compound & symmetry & functional & remark & highest zone-center phonon frequency [cm-1] & measured \\
\hline
tetragonal TaPb$_2$FeO$_6$ & I4/m & MACE-MPA-0 (machine-learned potential) & not the ground state; without LO-TO splitting & 759 & - \\
hexagonal molybdenum phosphide (MoP) & P6$_3$/mmc & r2SCAN & without LO-TO splitting & 459 & MoP (P-6m2): highest zone-centre phonon = 409 cm⁻¹ (single crystal, Raman at room temperature) \\
rhombohedral MoAsF$_6$ & R$\bar{3}$ & MACE-MPA-0 (machine-learned potential) & without LO-TO splitting & 540 & - \\
hexagonal NaYO$_2$ & P6$_3$/mmc & PBEsol & without LO-TO splitting & 585 & - \\
HgMgSeTe & R3m & PET-OMat-S (machine-learned potential) & without LO-TO splitting & 274 & - \\
trigonal Al$_2$Ni$_3$RhHf$_2$ & P3m1 & MACE-MPA-0 (machine-learned potential) & without LO-TO splitting & 345 & - \\
rhombohedral Ga$_2$In$_5$N$_7$ & R3m & GFN1-xTB (tight binding) & without LO-TO splitting & 482 & - \\
trigonal In$_3$Cu$_4$Ag & P3m1 & MACE-MPA-0 (machine-learned potential) & without LO-TO splitting & 200 & - \\